First-principles data

Li$_2$ClBr (P3m1), +2% (0001) biaxial strain, out-of-plane dimension fixed
functional: DFT (r2SCAN)
calculated lowest direct band-gap energy E$_{dir}$: 5.744 eV

Sc$_3$InN$_4$ (Pm-3m), at 5 GPa
functional: hybrid DFT (HSE06)
calculated lowest direct band-gap energy E$_{dir}$: 1.731 eV

GaAl2P3 (I-4m2)
functional: PBE0@PBE
calculated lowest direct band-gap energy E$_{dir}$: 3.221 eV

GaAlN$_2$ (P3m1), -0.8% (0001) biaxial strain
functional: GW (G0W0@LDA)
calculated lowest direct band-gap energy E$_{dir}$: 4.191 eV

CuZn$_2$GaS$_4$ (I-42m), +0.75% uniaxial strain parallel to [001]
functional: DFT (PBEsol)
calculated lowest direct band-gap energy E$_{dir}$: 1.302 eV

SiGe$_2$N$_4$ (P2$_1$/m), [001], [010] shear strain component = +4.5%
functional: HSE06@PBE
calculated lowest direct band-gap energy E$_{dir}$: 4.292 eV

rutile HfO$_2$
functional: WC
calculated lowest direct band-gap energy E$_{dir}$: 3.801 eV
observed: HfO2 (phase not stated): smallest direct gap 5.9 eV

MnTe (P6$_3$/mmc), +3% (11-20) biaxial strain, out-of-plane dimension fixed
functional: DFT (r2SCAN)
calculated lowest direct band-gap energy E$_{dir}$: 0.937 eV
observed: unstrained MnTe (NiAs type, P63/mmc): smallest direct gap 1.3 eV (approximate)

ZnSnS$_2$ (P-6m2), at 1.5 GPa
functional: HSE06@PBE
calculated lowest direct band-gap energy E$_{dir}$: 0.825 eV

ZrTiO4 (P2/c)
functional: DFT (PBEsol)
calculated lowest direct band-gap energy E$_{dir}$: 2.848 eV
observed: ZrTiO4 (alloy, Pbcn): band gap 3.65 eV (diffuse reflectance at room temperature)

Ba3SnS5 (I4/mcm), +1% biaxial strain in the (001) plane
functional: HSE06@PBE
calculated lowest direct band-gap energy E$_{dir}$: 2.708 eV

MgCd2Se3 (P21)
functional: DFT (r2SCAN)
calculated lowest direct band-gap energy E$_{dir}$: 1.751 eV

Hf3ZrO8 (Pmm2), +1.6% biaxial strain in the (100) plane, other dimensions held
functional: HSE06@PBE
calculated lowest direct band-gap energy E$_{dir}$: 6.424 eV

GeSi5 (Pm), +1.2% shear strain between [010] and [001]
functional: HSE06@PBE
calculated lowest direct band-gap energy E$_{dir}$: 1.182 eV

HfGeSi$_2$O$_8$ (Immm)
functional: hybrid DFT (HSE06)
calculated lowest direct band-gap energy E$_{dir}$: 4.472 eV

Mn$_2$BiCl (P3m1), at 3 GPa
functional: DFT (r2SCAN)
remark: doubtful: the gap is so narrow that the bands may be crossed or inverted
calculated lowest direct band-gap energy E$_{dir}$: 0.254 eV

rhombohedral BaTiO$_3$
functional: WC
calculated lowest direct band-gap energy E$_{dir}$: 2.659 eV
observed: BaTiO3 (P4mm): smallest direct gap 3.05 eV (298 K, optical absorption)

anatase (TiO$_2$), +2.4% uniaxial strain parallel to [001]
functional: GFN1-xTB (tight binding)
calculated lowest direct band-gap energy E$_{dir}$: 1.803 eV
observed: unstrained TiO2 (anatase, I41/amd): smallest direct gap 3.5 eV

CsPbBr2Cl (P4/mmm), +1.6% biaxial strain in the (100) plane
functional: DFT (PBE)
calculated lowest direct band-gap energy E$_{dir}$: 1.774 eV
observed: unstrained CsPbBr2Cl (alloy, Pnma): band gap 2.59 eV

Mo4S5SeTe2 (Cm), +1.5% biaxial strain in the (100) plane
functional: PBE0@PBE
calculated lowest direct band-gap energy E$_{dir}$: 1.710 eV

Cs2Sn2Cl3Br3 (P4mm)
functional: DFT (PBEsol)
calculated lowest direct band-gap energy E$_{dir}$: 0.709 eV
observed: CsSnCl1.5Br1.5 (alloy, Pm-3m): band gap 2.26 eV (diffuse reflectance)

ScAlO$_3$, sheet
functional: GLLB-SC
calculated lowest direct band-gap energy E$_{dir}$: 4.688 eV

Cs2NaAlCl6 (Fm-3m), ε_biax = -3% in the (001) plane, all other strains zero
functional: PBE+D3(BJ)
calculated lowest direct band-gap energy E$_{dir}$: 4.243 eV

WMoSe$_2$Te$_2$ (P3m1), -0.5% (0001) biaxial strain
functional: DFT (LDA)
calculated lowest direct band-gap energy E$_{dir}$: 1.254 eV

Ga$_2$AlAs$_3$ (P3m1)
functional: GW (G0W0@PBE)
calculated lowest direct band-gap energy E$_{dir}$: 0.936 eV

Mg3SSeTe (P3m1, No. 156)
functional: hybrid DFT (HSE06)
calculated lowest direct band-gap energy E$_{dir}$: 2.258 eV

ScInGa$_2$O$_6$ (R3), same cell size and shape as ScAl$_2$InO$_6$
functional: DFT (r2SCAN)
calculated lowest direct band-gap energy E$_{dir}$: 4.264 eV

SrCa2Zr2Nb2O12 (R-3m)
functional: DFT (PBEsol)
calculated lowest direct band-gap energy E$_{dir}$: 2.244 eV

Cd2PI (R3m), -0.5% biaxial strain in the (0001) plane
functional: DFT (LDA)
remark: doubtful: the gap is so narrow that the bands may be crossed or inverted
calculated lowest direct band-gap energy E$_{dir}$: 0.035 eV

MgSn$_5$O$_6$ (P4mm)
functional: PBE0@PBE
calculated lowest direct band-gap energy E$_{dir}$: 2.652 eV

elpasolite Cs$_2$LiLaCl$_6$ (Fm-3m), same cell size and shape as Cs$_2$LiYCl$_6$
functional: DFT (PBEsol)
calculated lowest direct band-gap energy E$_{dir}$: 4.614 eV

SrZrO$_3$ (I4/mcm), same cell size and shape as SrTiO$_3$
functional: hybrid DFT (HSE06)
calculated lowest direct band-gap energy E$_{dir}$: 5.709 eV